We ran PBEsol on TaCo3Ga2 (P-3m1) and found that its largest atomic moment is 0.75 μB, its magnetisation is 0.31 T, its size of the spin polarisation at Fermi level is 56 % and its lead of parallel spins over the best other order is 11 meV per magnetic atom.
When tetragonal Ag3Mn2 (#83) is calculated with r²SCAN, the largest atomic moment is 4.27 μB, the magnetisation is 0.00 T, the size of the spin polarisation at Fermi level is 0.00 % and the lead of parallel spins over the best other order is -46 meV per magnetic atom.
We ran r²SCAN on rhombohedral Cr2O3 (#167) and found that its largest atomic moment is 2.35 μB, its magnetisation is 0.00 T and its lead of parallel spins over the best other order is -72 meV per magnetic atom. When Cr2O3 (R-3c) is measured, the ordered moment is 2.8 μB (corundum, for Cr, neutron diffraction).
When triclinic Gd2Ge2O7 (#1) is calculated with r²SCAN (remark: the magnetic order is undecided), the largest atomic moment is 6.88 μB, the magnetisation is 0.00 T and the lead of parallel spins over the best other order is -1 meV per magnetic atom.
When rhombohedral Ir2Ca3O9 (#167) is calculated with r²SCAN, the largest atomic moment is 0.91 μB, the magnetisation is 0.00 T and the lead of parallel spins over the best other order is -110 meV per magnetic atom.
We ran r2SCAN+rVV10 on orthorhombic GaFeMn4 (#71) and found that its largest atomic moment is 3.62 μB, its magnetisation is 0.69 T, its size of the spin polarisation at Fermi level is 48 % and its lead of parallel spins over the best other order is -135 meV per magnetic atom.
When C40 VSi2 (P6422) is calculated with r²SCAN (remark: the magnetic order is undecided), the largest atomic moment is 0.18 μB, the magnetisation is 0.06 T, the size of the spin polarisation at Fermi level is 16 % and the lead of parallel spins over the best other order is 1 meV per magnetic atom.
We ran r²SCAN on monoclinic wolframite-type CuWO4 (P2/c) and found that its largest atomic moment is 0.68 μB, its magnetisation is 0.00 T and its lead of parallel spins over the best other order is -15 meV per magnetic atom. When CuWO4 (P-1) is measured, the ordered moment is 0.67 μB (for Cu).